Simulation summary

| crystal | space group | system | theory | remark | result | expt. |
|---|---|---|---|---|---|---|
| I | Cmcm | neutral I interstitial, 32-atom cell | TASK | - | theoretical largest energy gap near the Fermi level 0.623 eV; theoretical gap between the highest occupied and lowest unoccupied levels 0.000 eV | undoped I (Cmce): band gap 1.3 eV |
| In3N8Sc5 | Fmm2, #42 | - | r²SCAN | - | theoretical largest energy gap near the Fermi level 1.803 eV; theoretical gap between the highest occupied and lowest unoccupied levels 1.803 eV | - |
| antifluorite lithium oxide | - | B_Li center, 1 in every 32 substituted | GW (G0W0 from HSE06) | - | theoretical largest energy gap near the Fermi level 6.720 eV; theoretical gap between the highest occupied and lowest unoccupied levels 6.720 eV | undoped Li2O (Fm-3m): optical gap 6.6 eV (optical absorption) |
| Al2GaIn3Sb6 | P2, #3 | Zn_Al center, 1 in every 4 substituted | HSE06 | - | theoretical largest energy gap near the Fermi level 0.762 eV; theoretical gap between the highest occupied and lowest unoccupied levels 0.000 eV | - |
| BrI3Na4 | Pm-3m, #221 | neutral Na_Br center, cell size N_atoms = 32 | HSE06 | - | theoretical largest energy gap near the Fermi level 3.402 eV; theoretical gap between the highest occupied and lowest unoccupied levels 1.720 eV | - |
| Al2As3Ga3Sb2 | Imm2, #44 | neutral As_i center, cell size N_atoms = 30 | PBEsol | doubtful | theoretical largest energy gap near the Fermi level 0.210 eV | - |
| Na2H4BO4Cl | P4/nmm | Te substituting for Cl, 1 in 4 | RS-DDH | - | theoretical largest energy gap near the Fermi level 4.982 eV; theoretical gap between the highest occupied and lowest unoccupied levels 0.000 eV; total spin magnetic moment of the cell 1 μ_B; largest atomic spin magnetic moment 0.399 μ_B | - |
| barium orthosilicate | P2_1/m, #11 | Ge_Si center, 1 in every 8 substituted | DD-r²SCANH | - | theoretical largest energy gap near the Fermi level 7.676 eV; theoretical gap between the highest occupied and lowest unoccupied levels 7.676 eV | - |
| Ge8SSe2Te5 | Pm, #6 | Sn_Ge center (site 8 of 8), 1 in every 16 substituted | HSE12s | - | theoretical largest energy gap near the Fermi level 0.457 eV; theoretical gap between the highest occupied and lowest unoccupied levels 0.457 eV | - |
| zinc orthostannate | Cmmm, #65 | - | CAM-B3LYP | - | theoretical largest energy gap near the Fermi level 5.588 eV; theoretical gap between the highest occupied and lowest unoccupied levels 5.588 eV | - |
| AuSbSnTe3 | P2_1/m, #11 | - | HSE06 | - | theoretical largest energy gap near the Fermi level 0.807 eV; theoretical gap between the highest occupied and lowest unoccupied levels 0.807 eV | - |
| HfS3Se5Zr3 | Cm, #8 | Bi_Zr center (next to 2 S and 4 Se), 1 in every 6 substituted | HSE06+D3(BJ) | doubtful: the moment doesn't fit the electron count, so bands are partly filled on this k-mesh | theoretical largest energy gap near the Fermi level 0.905 eV; theoretical gap between the highest occupied and lowest unoccupied levels 0.000 eV; total spin magnetic moment of the cell 0.500 μ_B; largest atomic spin magnetic moment 0.063 μ_B | - |